[vdW-DF3-opt2] GdAg2 in I4/mmm: spin magnetic moment of Gd = 6.98 Bohr magnetons
[HSE06+D3] Be2C in Fm-3m: enthalpy of formation = -0.3 eV atom⁻¹; vs experiment: formation enthalpy -117.2 kJ/mol (298 K)
[revPBE+D3] zinc tungstate in P2/c, #13: a-axis lattice constant = 4.700 Å, length of lattice vector b = 5.773 Å, c = 4.943 Å, lattice angle β = 90.63 degrees; vs experiment: a = 4.68, b = 5.712, c = 4.933 Å (wolframite, powder x-ray diffraction, on the paper's own axes)
[HSEsol] LuCd4O(BO3)3 in Cm: a-axis lattice constant = 7.844 Å, length of lattice vector b = 15.582 Å, c = 3.422 Å, lattice angle β = 99.71 degrees
[r2SCAN+rVV10] C15 ScAl₂ in Fd3̄m, #227: enthalpy of formation = -0.5 eV atom⁻¹; vs experiment: formation enthalpy -141.6 kJ/mol (reaction calorimetry)
[HSEsol] AlB2-type LuB2 in P6/mmm: a-axis lattice constant = 3.220 Å, c = 3.676 Å; vs experiment: a = 3.244, c = 3.706 Å (diffraction)
[revTPSS] rocksalt manganese(II) oxide: enthalpy of formation = -1.4 eV atom⁻¹; vs experiment: formation enthalpy -385.1 kJ/mol (cubic, 298 K)
[HSEsol] BaFe2Se3 in Pnma: computed minimum direct energy gap = 1.98 eV; vs experiment: band gap 0.25 eV (single crystal, 300 K, optical conductivity onset from reflectivity)
[r²SCAN] berthierite (FeSb₂S₄) in Pnma, #62: spin magnetic moment of Fe = 3.38 Bohr magnetons
[vdW-DF-cx] tetragonal iron(II) selenide: longitudinal elastic wave velocity = 3.40 km s⁻¹, S-wave velocity VS = 2.05 km s⁻¹, ΘD = 240 K; vs experiment: Debye temperature 200 K (roughly, from the speeds of sound, on a single crystal)
[r2SCAN+rVV10] nickelphosphide (trinickel phosphide): a-axis lattice constant = 8.840 Å, c = 4.316 Å; vs experiment: a = 8.954, c = 4.386 Å (tI32)
[HSEsol] alpha-ZrCr₂ (remark: in its own antiferromagnetic order): net spin moment = 0.0 μ_B/atom